Simulation summary

| Formula | Space group | System | Functional | Remark | Result | lab value |
|---|---|---|---|---|---|---|
| GaAuZr | F-43m, No. 216 | - | HSE06 | - | calculated energy gap 0.92 eV | - |
| Al4IrRh3 | P4/mmm, No. 123 | - | BEEF-vdW | - | enthalpy of formation -1.05 eV atom⁻¹ | - |
| Zn5MgTeSSe4 | Cm, No. 8 | - | r2SCAN0 | - | calculated energy gap 2.85 eV | - |
| Li2Na2SSe | P4mm, No. 99 | - | PBEsol | - | bulk modulus K 34 GPa | - |
| GaAl2BaSi | I4mm, No. 107 | - | HSE06 | - | calculated energy gap 0.00 eV | - |
| Ti2NbMoN4 | P-6m2 | - | PET-OMAD-S (machine-learned potential) | - | frequency of the lowest Γ-point optical mode (negative values denote imaginary frequencies) 124.5 cm-1 | - |
| TlY2CsS4 | P-6m2, No. 187 | - | PBEsol | - | volume per atom 26.4 Å³/atom | - |
| Sc4As3S | Cmmm, No. 65 | +2% biaxial strain in the (001) plane, other dimensions held | MS-PBEl | - | density of states N(E) averaged over approximately EF ± 0.2 eV 0.236 states/eV per atom | - |
| BaMnZnF6 | P312 | - | rMS-RPBEl | - | maximum local spin moment 4.632 μB | - |
| NaAsSe2 | R-3m, No. 166 | - | LDA | - | calculated energy gap 0.66 eV | NaAsSe2 (Pc): band gap 1.75 eV (powder, optical absorption edge) |
| SO3 | P21/c, No. 14 | - | r2SCAN+D3(BJ) | without LO-TO splitting | maximum zone-center phonon frequency (no LO-TO splitting) 1527 cm-1 | - |
| WMoNaCs3O8 | P3m1, No. 156 | +0.5% biaxial strain in the (0001) plane | vdW-DF3-opt1 | - | E(ε) − E(0) 0.024 meV atom⁻¹; average of the two in-plane principal stresses (tension taken as positive) 0.338 GPa | - |
| wurtz-stannite CdCu2SiS4 | - | - | r2SCAN+D3(BJ)-ATM | - | relative permittivity εr (electronic contribution, averaged over directions) 6.728; direction-averaged n(0) 2.594 | - |
| ZnBeS2 | P-4m2, No. 115 | - | r2SCAN | - | total energy with respect to the I-42d structure 19.38 meV atom⁻¹ | - |
| AuLi2Cl | Fm-3m, No. 225 | - | LDA | - | enthalpy of formation -0.84 eV atom⁻¹ | - |
| AuSr2O4 | I4/mmm, No. 139 | on the lattice of Sr2CuO4 | r2SCAN | - | frequency of the lowest Γ-point optical mode (negative values denote imaginary frequencies) 113.9 cm-1 | - |